[r2SCAN+D4] Bi₃S₂SbTe₄ [Cm] (remark: doubtful: it includes the strain energy of another functional's geometry): formation energy = -0.29 eV/atom
[DFT (PBEsol)] Ga₄Rb₃Se₄Te₄Tl [C222]: formation energy = -0.69 eV/atom
[DFT (PBE)] Pt4Bi5P3 [R3]: formation energy = -0.27 eV/atom
[DFT (PBE)] AlAsIn₂P₂ [Cm]: formation energy = -0.33 eV/atom
[DFT (r2SCAN)] BaSrTi2O6 [R3m] (remark: doubtful: it includes the strain energy of another functional's geometry): formation energy = -3.46 eV/atom
[MACE-MPA-0 (machine-learned potential)] orthorhombic gadolinium scandate: formation energy = -3.66 eV/atom
[PBE+D3(BJ)] ordered InSe₀.₅S₀.₅ [P6₃mc], nanosheet, 1 layer: formation energy = -0.46 eV/atom
[r2SCAN+D3(BJ)] ordered W₀.₅Mo₀.₅Te₂ [Pmn2₁], nanosheet, 1 layer: formation energy = -0.11 eV/atom
[DFT (PBEsol)] HfZrO4 [Pmmm]: formation energy = -3.56 eV/atom
[SevenNet-0 (machine-learned potential)] alpha-gallium oxide [R3̄c]: formation energy = -1.85 eV/atom [expt.: Ga2O3 (C2/m): formation enthalpy = -1089 kJ/mol (298 K, Kubaschewski thermochemical tables)]
[WC] Al₂GeO₇Si [Cm] (remark: doubtful: it includes the strain energy of another functional's geometry): formation energy = -2.56 eV/atom
[DFT-LDA] ScCoSn [Fmmm] (remark: doubtful: it includes the strain energy of another functional's geometry): formation energy = -0.34 eV/atom